Calculated properties

| compound | symmetry | case | theory | remark | net spin moment [Bohr magnetons per atom] | observed |
|---|---|---|---|---|---|---|
| B2 PdMn | Pm-3m | - | revPBE | not the ground state | 2.24 | - |
| CeAuSb2 | No. 129 | - | SCAN | - | 0.14 | saturation moment per atom 0.4125 μB (single crystal, in a saturating field, along c, 1.5 K, vibrating sample magnetometry up to 30 T) |
| CoNiIn2 | No. 123 | biaxially strained by -0.8% in the (001) plane | PBEsol | - | 0.16 | - |
| EuHfO2S | No. 123 | - | PBEsol | - | 1.40 | - |